| Compound | Symmetry | Theory | Formation energy from the elements [eV/atom] | experimental value |
|---|---|---|---|---|
| defect chalcopyrite CdIn2Se4 | - | r²SCAN+rVV10 | -0.71 | - |
| Cu2Ga3 | #164 | r2SCAN meta-GGA | -0.04 | - |
| Zr4Co2In5 | #10 | r2SCAN meta-GGA | -0.40 | - |
| NdNiSi3 | #65 | r2SCAN meta-GGA | -0.67 | - |
| BiTeSe3 | #11 | r²SCAN+rVV10 | -0.10 | - |
| Na3HfNbSi3O12 | #9 | HSE06 hybrid DFT | -2.81 | - |
| Sc3GaO6 | R-3 | HSE06 hybrid DFT | -3.28 | - |
| CaFe2O4-type CaCo2O4 | - | r²SCAN+U | -1.84 | - |
| Pd3Sn4 | #12 | DFT (PBEsol) | -0.50 | - |
| Ta4W3Ru | Im-3m | r2SCAN meta-GGA | -0.24 | - |
| Cs3Au4 | Immm | r2SCAN meta-GGA | -0.33 | - |
| InGa3O6 | #2 | r²SCAN+rVV10 | -2.08 | - |
| Sc2GeSe | R-3m | r²SCAN+rVV10 | -1.44 | - |
| La3As2Se | Immm | r2SCAN meta-GGA | -2.03 | - |
| BeP2 | #15 | r²SCAN+rVV10 | -0.40 | - |
| Ca2Rh3Ge | #166 | r2SCAN meta-GGA | -0.69 | - |
| Sr3AgZn | #11 | r2SCAN meta-GGA | -0.18 | - |
| perovskite CaMoO3 | - | r²SCAN+U+rVV10 | -2.65 | formation enthalpy -299.4 kcal/mol, or -2.597 eV/atom (298 K) |
| HfZr9In2 | #123 | r2SCAN meta-GGA | -0.18 | - |
| Nb2CAs MAX phase | #194 | r2SCAN meta-GGA | -0.75 | - |
| GdRh4B4 | #137 | r2SCAN meta-GGA | -0.62 | - |
| YCuIn2 | #139 | DFT (PBEsol) | -0.42 | - |
| Sc3In2Te6 | #12 | r²SCAN+rVV10 | -1.06 | - |
| scheelite-type AgReO4 | - | r2SCAN meta-GGA | -1.41 | formation enthalpy -735.8 kJ/mol (evaluated thermochemical data) |
| ZrTa2C3 | #164 | r2SCAN meta-GGA | -0.81 | - |
| Ca3NiGe3 | #12 | r2SCAN meta-GGA | -0.68 | - |
| AgIn2SbTe2 | I-4m2 | r2SCAN meta-GGA | -0.33 | - |
| LaAuIn2 | I4/mmm | r2SCAN meta-GGA | -0.66 | - |
| Ca2SnO4 | #55 | r2SCAN meta-GGA | -2.73 | - |
| SrCaCu2O4 | P4/mmm | r²SCAN+U | -2.02 | - |
| Zr3N2 | R-3c | r2SCAN meta-GGA | -1.58 | - |
| Ba6YMn(BO3)6 | #2 | r²SCAN+U | -3.09 | - |